WZrSe4 (Pmn21) | rev-vdW-DF2 | D_calc: 7.279 g/cc | average nearest-neighbour interatomic distance: 2.597 Å | cell parameter a: 3.512 Å | length of lattice vector b: 6.081 Å | c: 12.63 Å | avg. NN distance at the Zr site (6 neighbors): 2.666 Å
2H-SnS2 (No. 164) | PBE+D3(BJ) | D_calc: 4.494 g/cc | average nearest-neighbour interatomic distance: 2.582 Å | cell parameter a: 3.667 Å | c: 5.800 Å | shortest interatomic distance involving Sn: 2.582 Å [observed: density 4.5 g/cm³ (hexagonal), a = 3.638 Å (2H)]
cubic Sn (No. 221) | GGA-PBE | D_calc: 6.690 g/cc | average nearest-neighbour interatomic distance: 3.089 Å | cell parameter a: 3.089 Å | avg. NN distance at the Sn site (3 neighbors): 3.089 Å [observed: Sn (white tin (β, body-centred tetragonal), I41/amd): density 7.3 g/cm³]
rhombohedral Cr1 Na1 Se2 (No. 166) | GGA-PBEsol | D_calc: 4.786 g/cc | average nearest-neighbour interatomic distance: 2.637 Å | cell parameter a: 3.719 Å | c: 20.24 Å | avg. NN distance at the Se site (3 neighbors): 2.530 Å [observed: a = 3.732, c = 20.396 Å (300 K, diffraction)]
monoclinic Pt1 Re1 S4 (No. 10) | PBE+D3(BJ) | D_calc: 8.090 g/cc | average nearest-neighbour interatomic distance: 2.380 Å | cell parameter a: 4.992 Å | length of lattice vector b: 3.316 Å | c: 6.323 Å | cell angle beta (conventional cell): 92.24 degrees
hexagonal Se1 Te1 V1 (No. 187), P-6m2 atomic arrangement with 5% mixed pairs | PBE+D3(BJ) | D_calc: 6.600 g/cc | average nearest-neighbour interatomic distance: 2.566 Å | cell parameter a: 3.409 Å | c: 25.75 Å
cubic Hg1 Mn1 (No. 221) | LDA | D_calc: 13.26 g/cc | average nearest-neighbour interatomic distance: 2.750 Å | cell parameter a: 3.175 Å | avg. NN distance at the Hg site (8 neighbors): 2.750 Å [observed: a = 3.318 Å (B2, powder, 297 K, 52.4 at.% Mn by analysis, X-ray diffraction)]
B20 MnSi (P213), +0.5% biaxial strain in the (001) plane | GGA-PBE | D_calc: 5.896 g/cc | average nearest-neighbour interatomic distance: 2.291 Å | minimum distance from Mn to its nearest neighbors: 2.291 Å | d_max from Mn to its first coordination shell: 2.789 Å | relative change in the (001) interplanar spacing: -0.290 % [observed: unstrained MnSi (cubic, P213): density 5.9 g/cm³]
tetragonal Cs2 O8 Ta2 Y1 (No. 123) | GGA-PBE | D_calc: 6.062 g/cc | average nearest-neighbour interatomic distance: 2.299 Å | cell parameter a: 3.889 Å | c: 15.29 Å | avg. NN distance at the Y site (12 neighbors): 2.658 Å
orthorhombic Si7 Sn1 (No. 38) | GGA-PBEsol | D_calc: 3.026 g/cc | average nearest-neighbour interatomic distance: 2.379 Å | cell parameter a: 3.934 Å | length of lattice vector b: 7.885 Å | c: 11.16 Å | avg. NN distance at the Sn site (4 neighbors): 2.518 Å
cubic Hg2 O1 (No. 224) | GGA-PBE | D_calc: 9.471 g/cc | average nearest-neighbour interatomic distance: 2.282 Å | cell parameter a: 5.269 Å | avg. NN distance at the Hg site (2 neighbors): 2.282 Å
orthorhombic As1 Cl1 Ga1 Li1 (No. 24) | GGA-PBE | D_calc: 3.289 g/cc | average nearest-neighbour interatomic distance: 2.411 Å | cell parameter a: 5.952 Å | length of lattice vector b: 5.992 Å | c: 10.59 Å
orthorhombic As2 Cl2 Na3 Sb1 (No. 42) | GGA-PBEsol | D_calc: 3.620 g/cc | average nearest-neighbour interatomic distance: 2.761 Å | cell parameter a: 9.107 Å | length of lattice vector b: 11.98 Å | c: 6.920 Å | avg. NN distance at the Cl site (6 neighbors): 2.911 Å
orthorhombic Nb2 V1 W3 (No. 65) | GGA-PBEsol | D_calc: 13.86 g/cc | average nearest-neighbour interatomic distance: 2.673 Å | cell parameter a: 3.157 Å | length of lattice vector b: 4.493 Å | c: 13.32 Å | avg. NN distance at the Nb site (8 neighbors): 2.766 Å
PdFe (Pm-3m) | GGA-PBEsol (remark: not the ground state) | D_calc: 9.990 g/cc | average nearest-neighbour interatomic distance: 2.597 Å | cell parameter a: 2.999 Å | avg. NN distance at the Pd site (8 neighbors): 2.597 Å
B2 NiAl, +2% axial strain in the [110] direction | GGA-PBE | D_calc: 5.812 g/cc | average nearest-neighbour interatomic distance: 2.499 Å | minimum distance from Ni to its nearest neighbors: 2.499 Å | d_max from Ni to its first coordination shell: 2.531 Å | mean transverse strain ε_trans: -0.485 % [observed: unstrained NiAl (B2, Pm-3m): density 5.98 g/cm³]